[PBE] monoclinic Hf5N5SO (#8): DOS within ~0.4 eV of EF = 0.111 states/eV per atom, E_mix (ref. Hf5N5O2 and Hf5N5S2, both C2/m) = 40.68 meV/atom
[HSE06@PBE] tetragonal GaInAg2Te4 (#82): theoretical energy band gap = 1.1 eV; vs lab value: AgGa0.5In0.5Te2 (alloy, I-42d): band gap = 1.12 eV (film, 295 K, optical absorption edge)